How well do first-principles methods describe CeRh2Si2 (I4/mmm)?

### Lattice constant c
| source | value | notes |
|---|---|---|
| GGA-PBEsol | 10.03 Å | calculated |
| expt. | 10.18 Å | ThCr2Si2-type tetragonal, literature value |

### Lattice constant a
| source | value | notes |
|---|---|---|
| GGA-PBEsol | 4.039 Å | calculated |
| expt. | 4.09 Å | ThCr2Si2-type tetragonal, literature value |

### Band gap
| source | value | notes |
|---|---|---|
| r²SCAN | 0.00 eV | calculated |
| GGA-PBE | 0.00 eV | calculated |
| expt. | 0 eV | a metal, no gap |

### Bulk modulus
| source | value | notes |
|---|---|---|
| r²SCAN | 138 GPa | calculated |
| expt. | 139 GPa | 295 K, X-ray powder diffraction to 13 GPa |